Computed values

TiCr$_2$Mn [F$\bar{4}$3m] | MACE-MPA-0 (machine-learned potential) | wavenumber of the lowest-lying optical phonon at the Brillouin zone centre (negative if imaginary): 176.9 cm⁻¹
TeSe$_2$ [Cmmm] | HSE06+D3(BJ) (remark: doubtful: it includes the strain energy of another functional's geometry) | relative total energy (C2 phase taken as zero): 141.7 meV/atom
AgYTe$_2$ [R3m] | rVV10 | ΔE$_f$: -0.66 eV/atom
BaSr$_3$Co$_2$Pd$_2$N$_2$ [Fmmm], +1% biaxial strain in the (010) plane, other dimensions held | GGA-PBEsol | wavenumber of the lowest-lying optical phonon at the Brillouin zone centre (negative if imaginary): -34.86 cm⁻¹
Rb2CdF4 [I4/mmm] | HSEsol | calculated band gap E$_g$: 5.72 eV
copper zinc tin sulphide [I$\bar{4}$], +2.4% biaxial strain in the (001) plane | BEEF-vdW | energy relative to the unstrained structure: 5.307 meV/atom | mean in-plane stress σ$_∥$ (positive = tensile): 1.688 GPa
SrHg$_3$Ga [I4mm], +1.5% uniaxial strain along [100] | GGA-PBEsol | wavenumber of the lowest-lying optical phonon at the Brillouin zone centre (negative if imaginary): 21.67 cm⁻¹
Cd2SnSiSb4 [I-42m] | SG4 | ΔE$_f$: 0.12 eV/atom
Rb2SCl4IBr [I4mm] | r²SCAN | ΔE$_f$: -1.10 eV/atom
Y2AlGaO6 [P21/c] | LDA | electron band mass: 0.50 m_e
Ti$_2$AgGa [Fm$\bar{3}$m] | r²SCAN | ΔE$_f$: -0.18 eV/atom
LiZn$_2$AlO$_4$ [I$\bar{4}$2m] | r²SCAN+D3(BJ)-ATM | calculated band gap E$_g$: 3.10 eV
ScSbS [P4/nmm] | SevenNet-0 (machine-learned potential) | ΔE$_f$: -1.24 eV/atom
Zn$_2$SnSiAs$_3$P [P1] | GGA-PBEsol | wavenumber of the lowest-lying optical phonon at the Brillouin zone centre (negative if imaginary): 69.24 cm⁻¹
CdHg3TeSe3 [Cm] | LDA | V/N: 29.4 Å³ per atom
LiBa$_4$AuC$_2$O$_{10}$ [I$\bar{4}$2m] | HSE06 | wavenumber of the lowest-lying optical phonon at the Brillouin zone centre (negative if imaginary): 46.81 cm⁻¹
lithium hexafluoroarsenate(V) [C2/m] | GGA-PBEsol (remark: without LO-TO splitting) | highest Γ-point phonon frequency: 660 cm⁻¹; vs measured: LiAsF6 (R-3): highest zone-centre phonon = 712 cm⁻¹ (powder, infrared absorption)
B3N2P [Imm2] | r²SCAN | wavenumber of the lowest-lying optical phonon at the Brillouin zone centre (negative if imaginary): 385.0 cm⁻¹ | mean κ$_{lat}$ (T = 300 K): 155.4 W/(m K) | Tr(κ$_L$)/3 at 300 K with zero isotopic mass variance: 175.4 W/(m K)
barium metatantalate [P$\bar{3}$1m], +0.8% biaxial strain in the (0001) plane | GGA-PBEsol | wavenumber of the lowest-lying optical phonon at the Brillouin zone centre (negative if imaginary): 29.21 cm⁻¹ | mean κ$_{lat}$ (T = 300 K): 3.277 W/(m K) | lattice thermal conductivity perpendicular to the c axis at 300 K: 4.029 W/(m K) | κ$_L$ along the c axis at 300 K: 1.774 W/(m K) | Tr(κ$_L$)/3 at 300 K with zero isotopic mass variance: 3.281 W/(m K)
SnSiP2 [I-42d] | GGA-PBEsol (remark: without LO-TO splitting) | highest Γ-point phonon frequency: 483 cm⁻¹
Li$_2$PbCl$_4$ [C2/m] | HSE06 | calculated E$_g$ (direct): 5.082 eV
MgZnTe$_2$ [P$\bar{4}$m2], -1.2% uniaxial strain along [001] | LDA | V/N: 29.5 Å³ per atom
Mn$_2$CoGa [P4mm] | MACE-MPA-0 (machine-learned potential) | V/N: 11.8 Å³ per atom
HgGaBr$_4$ [P$\bar{1}$] | PET-MAD-S 1.6+D3(BJ) (machine-learned potential) | V/N: 31.2 Å³ per atom
Sc$_2$SnGeO$_7$ [Cm] | HSE06+BSE | E$_b$^exc of the direct-exciton ground state: 0.595 eV | energy of the lowest optically active exciton: 4.963 eV | refractive index at 589 nm including excitonic effects: 1.986
In2Ga2AsSb3 [P-4m2] | GGA-PBEsol | V/N: 29.9 Å³ per atom
In$_5$N$_2$P$_2$As [Imm2] | MACE-MPA-0 (machine-learned potential) | bulk modulus B$_0$: 77 GPa
Lu$_3$ScIn$_4$ [I4/mmm] | optPBE-vdW | V/N: 24.6 Å³ per atom
Pb2Cd2S3Te [Cm], +1.6% uniaxial strain along [010], other dimensions held | PET-MAD-S 1.6 (machine-learned potential) (remark: without LO-TO splitting) | highest Γ-point phonon frequency: 232 cm⁻¹
YZrInGa [P4mm] | SevenNet-l3i5 (machine-learned potential) | C$_{44}$: 33.25 GPa | Poisson's ratio (Voigt–Reuss–Hill average): 0.366 | longitudinal acoustic velocity (polycrystalline average): 4.129 km s⁻¹ | S-wave velocity of the polycrystalline material: 1.897 km s⁻¹ | elastic Debye temperature θ$_D$: 225.4 K
La$_2$Rh$_2$AlSi [P4mm] | GGA-PBEsol | bulk modulus B$_0$: 74 GPa
strontium zirconium trioxide [P2$_1$/m] | r²SCAN | calculated density: 4.038 g/cm3 | average distance from each atom to its closest neighbor: 2.063 Å | lattice parameter a: 6.016 Å | unit cell dimension b: 3.911 Å | c: 8.472 Å | angle β between the conventional lattice vectors a and c: 110.6 degrees; vs measured: SrZrO3 (Pnma): density = 5.48 g/cm³